Computed values

Calculations on GeS$_6$TiZr (space group P3m1) with HSE06+D3(BJ) yield a calculated lowest direct band-gap energy E$_{dir}$ of 1.271 eV, a hole effective mass m$_h$* harmonically averaged over directions of 0.525 m₀, a Hill-averaged shear modulus G$_H$ of 34.43 GPa, a Hill-averaged Young's modulus of 83.39 GPa, a C11 of 163.3 GPa and a C12 of 38.57 GPa.
With DFT-HSE06, we obtain for Cl$_6$Cu$_2$InTl (space group R$\bar{3}$) (at p = 2 GPa) a calculated lowest direct band-gap energy E$_{dir}$ of 3.239 eV.
Calculations on α-quartz O$_2$Si with AM05 yield a calculated lowest direct band-gap energy E$_{dir}$ of 6.046 eV. When O2Si (P42/mnm) is measured, the optical gap is 8.75 eV (single crystal, 290 K, optical absorption threshold).
Calculations on ordered Sc$_{0.75}$Al$_{0.25}$N (space group Pm$\bar{3}$m) (at p = 10 GPa) with DFT-HSE06 yield a calculated lowest direct band-gap energy E$_{dir}$ of 1.348 eV.
Calculations on MgZnCs2I2Br4 (space group I4/mmm) with DFT-HSE06 yield a calculated lowest direct band-gap energy E$_{dir}$ of 2.332 eV and a hole effective mass m$_h$* harmonically averaged over directions of 0.909 m₀.
Calculations on ordered MgS$_{0.8}$Te$_{0.2}$ (space group I$\bar{4}$m2) (under biaxial strain of +1% in the (001) plane) with SG4 yield a calculated lowest direct band-gap energy E$_{dir}$ of 1.926 eV.
With DFT-PBEsol, we obtain for rhombohedral KNbO$_3$ (under biaxial strain of +2% in the (11$\bar{2}$0) plane) a calculated lowest direct band-gap energy E$_{dir}$ of 3.076 eV.
With WC, we obtain for rutile GeO$_2$ a calculated lowest direct band-gap energy E$_{dir}$ of 1.709 eV. In experiments on it, the band gap is 4.68 eV (rutile, 10 K, optical absorption).
With DFT-r2SCAN, we obtain for AlAsPSc (space group R3m) (under biaxial strain of +0.5% in the (11$\bar{2}$0) plane) a calculated lowest direct band-gap energy E$_{dir}$ of 1.766 eV.
With WC, we obtain for ordered Mg$_{0.25}$Cd$_{0.25}$Zn$_{0.5}$S (space group I$\bar{4}$2m) (+0.75% [110] uniaxial strain) a calculated lowest direct band-gap energy E$_{dir}$ of 1.889 eV.
Calculations on BiK$_3$O$_9$Ta$_2$ (space group P$\bar{3}$m1) with DSH+SOC yield a calculated lowest direct band-gap energy E$_{dir}$ of 4.400 eV.
Calculations on SnPb3SSe3 (space group R3m) with CAM-B3LYP yield a calculated lowest direct band-gap energy E$_{dir}$ of 2.452 eV.